Simulation summary

(105) ScIr₂Si₂ surface in I4/mmm, no. 139 by r2SCAN -> work function Φ 4.28 eV
Hf₄Ta₄Si₉P₃S₄ in P4mm, no. 99 by r2SCAN -> E_f -0.91 eV atom⁻¹
ZnBeTe₂ in I4̄2d, no. 122 by DD-r2SCANH with spin-orbit coupling -> computed energy gap 2.74 eV
(101̄0) Tl₄AlBr₃Cl₄ surface in P6₃, no. 173 by r2SCAN+rVV10 -> ionization energy 6.33 eV
Zn₂GeO₄ in P4₁22, no. 91 by HSE06 -> computed smallest valence-to-conduction band separation at the same k-point 3.76 eV; vs observed: Zn2GeO4 (willemite, R-3): band gap = 4.6 eV
(010) ordered Hf₀.₂₅Ti₀.₇₅O₂ surface in Cm, no. 8 by r2SCAN+rVV10 -> surface energy 1.01 J/m²
Sc₂O in P4₂/mnm, no. 136 by r2SCAN -> crystallographic density Dx 3.82 g/cc, decomposition energy ΔEd (compound minus competing phases) 58 meV/atom, cohesive energy 5.72 eV atom⁻¹, DOS at the Fermi level 0.71 per eV per atom
Mn₂Si in C2/m, no. 12 by r2SCAN -> crystallographic density Dx 5.98 g/cc, decomposition energy ΔEd (compound minus competing phases) 40 meV/atom, cohesive energy 4.02 eV atom⁻¹, DOS at the Fermi level 0.43 per eV per atom; vs observed: Mn2Si (phase not stated): density = 6.2 g/cm³ (288 K)
TaWCN in P6̄, no. 174 by r2SCAN -> K0 328 GPa
(001) Ti₁₀NbV₁₇S₄₈ surface in C2/m, no. 12 by RPBE -> RPBE-calculated sulfur adsorption energy ΔE_S* -1.18 eV
Ga3AlO6 in Pna21 by r2SCAN -> E_f -2.38 eV atom⁻¹
MgIn2SnN4 in I-4, (100) surface by the study of adsorption in HSE06+D4 (starting from r2SCAN+rVV10's structures) -> O adsorption energy (HSE06+D4) -0.58 eV
CsMn6Ge2 in P4/mmm by r2SCAN (remark: the magnetic order is undecided) -> maximum local magnetic moment 3.94 μ_B, μ0M 0.00 T, unsigned degree of spin polarisation at EF 0.00 %
(201̄) Bi₃Sb₂Te₂ surface in C2/m, no. 12 by r2SCAN+rVV10 -> surface energy 0.36 J/m²
(010) CsKAgNbS₄ surface in C2/c, no. 15, against: InP by band alignment (HSE06, as a correction to r2SCAN+rVV10) -> E_CBM − E_CBM(InP) for the most stable facet in HSE06 2.30 eV, hybrid-functional (HSE06) hole barrier ΔEv from InP for the most stable surface -0.58 eV, lower of the HSE06 electron and hole injection barriers from InP -0.58 eV
SnGeSi6 in R3m by HSE06 -> E_f 0.08 eV atom⁻¹
Mg₆Cd₂InSe₉ in P1, no. 1 by HSEsol -> computed band-gap energy (incl. SOC) 0.96 eV, crystallographic density Dx 4.12 g/cc, decomposition energy ΔEd (compound minus competing phases) 74 meV/atom
Cr₂GeC in Cmcm, no. 63 by r2SCAN -> atomic volume 12.0 Å³/atom
Bi₂Mg₆O₉ in P3̄, no. 147 by r2SCAN -> electronic contribution to the dielectric constant from r2SCAN 3.34
CsZr5N6 in P-3m1 by r2SCAN+rVV10 -> computed energy gap 0.00 eV
Bi₂O₃ in Pnma, no. 62 by r2SCAN+D4 -> crystallographic density Dx 8.73 g/cc; vs observed: Bi2O3 (α (bismite), P21/c): density = 9.37 g/cm³ (calculated from unit cell, X-ray density)
SrTa₂Sb₂O₉ in R32, no. 155 by r2SCAN -> K0 29 GPa
NaAgAu2Ti2O6 in C2 by r2SCAN -> rigidity modulus 49 GPa, Young modulus 130 GPa
ZnFeCr4O8 in F-43m, (211) surface by r2SCAN (remark: may be polar) -> surface energy 1.78 J/m²
KScS₂ in R3̄m, no. 166 by r2SCAN -> atomic volume 23.0 Å³/atom; vs observed: volume = 22.76 Å³/atom (292 K, diffraction)
ScCoSi₂ in Cmcm, no. 63 by r2SCAN -> E_f -0.69 eV atom⁻¹
Sc₂FeCo₅B₂ in P4/mbm, no. 127, elements: metals by r2SCAN -> E_form of the lowest-energy stoichiometric antisite pair 1.09 eV
Hf2GaC in Cmcm by r2SCAN -> atomic volume 15.7 Å³/atom
La3YSi4O13 in P-1, (100) surface by r2SCAN -> ionization energy 6.31 eV
Rb₂Sc₅MgIr₈Ge₂ in I4/mmm, no. 139 by r2SCAN+rVV10 -> crystallographic density Dx 10.14 g/cc, decomposition energy ΔEd (compound minus competing phases) 116 meV/atom, cohesive energy 5.88 eV atom⁻¹, DOS at the Fermi level 0.43 per eV per atom
LiCo3B2 in P6/mmm, (21-31) surface by r2SCAN -> surface energy 2.05 J/m²
Ta2Sb3S4 in P-1, (001) surface by r2SCAN+D4 -> surface energy 0.14 J/m²